Simulation summary

When SrCaRu2O6 (I-42m) is calculated with PBE, the volume is 12.0 Å³ per atom. We ran PBE+D4 on rock-salt LiCl (Fm-3m) (+4.5% biaxial strain in the (110) plane) and found that its volume is 17.8 Å³ per atom. In experiments on unstrained LiCl (Fm-3m), the volume is 17.00 Å³/atom (diffraction). We ran MACE-MPA-0+D3(BJ) (machine-learned potential) on YF$_3$ (Immm) and found that its volume is 15.6 Å³ per atom. Experiment gives YF3 (Pnma) a volume of 11.96 Å³/atom (diffraction). When cubic BaCl$_2$ (Fm-3m) (+1.5% [001] uniaxial strain) is calculated with PBEsol, the volume is 31.8 Å³ per atom. As measured, unstrained BaCl2 (Fm-3m) has a volume of 32.95 Å³/atom (diffraction).